DD-PBE0+SOC run on CaIn2O4 (calcium indate) (No. 63), using the CaSc2O4 cell parameters finished: calculated min. direct gap = 4.480 eV [measured: unstrained CaIn2O4 (orthorhombic, Pnma): band gap = 3.88 eV (powder, diffuse reflectance)]
TM run on Sc2O (No. 129) finished: D(E) averaged from about 0.2 eV below to about 0.2 eV above EF = 0.727 states/eV per atom
DFT-HSE06 run on K2AuBr3Cl (No. 38) finished: transverse elastic wave velocity in the polycrystal = 1.245 km/s, θD^el = 127.1 K
MACE-MPA-0 (machine-learned potential) run on Mg2PtO4 (No. 65) finished: bulk modulus = 109 GPa
DFT-r2SCAN run on In2Al3As3P2 (No. 160), (0001) plane strained biaxially by +0.5% finished: unit-cell parameter a = 4.101 Å, c-axis length = 49.77 Å, ρ_calc = 4.104 g/cm³, average nearest-neighbor distance ⟨dNN⟩ = 2.440 Å, minimum first-shell distance around As = 2.461 Å, d_max from As to its first coordination shell = 2.641 Å
DFT-r2SCAN run on BaHfBi2O8 (No. 12) finished: frequency of the lowest Γ-point optical mode (negative values denote imaginary frequencies) = 55.67 1/cm
DFT-HSE06 run on Rb2Ag2SeTe (P-6m2), -2% biaxial strain in the (10-10) plane finished: calculated min. direct gap = 0.651 eV, E(ε) − E(0) = 3.993 meV atom⁻¹, mean in-plane stress σ∥ (positive = tensile) = -1.006 GPa
DFT-r2SCAN run on PbTi2SnO6 (R3m) finished: electron effective mass = 1.44 m_e
PET-MAD-S 1.6 (machine-learned potential) run on Rb2TlI3 (Immm) finished: average volume per atom = 48.2 A^3/atom
DFT-r2SCAN run on Ag2Cu2TiS4 (No. 121) finished: direction-averaged hole mass mh (harmonic mean) = 1.122 m_e
MS-PBEl run on RuRh2Ga3 (No. 123) finished: average volume per atom = 13.5 A^3/atom
DFT-HSE06 run on MoCo (No. 123), (001) plane strained biaxially by -2% finished: calculated band gap = 0.00 eV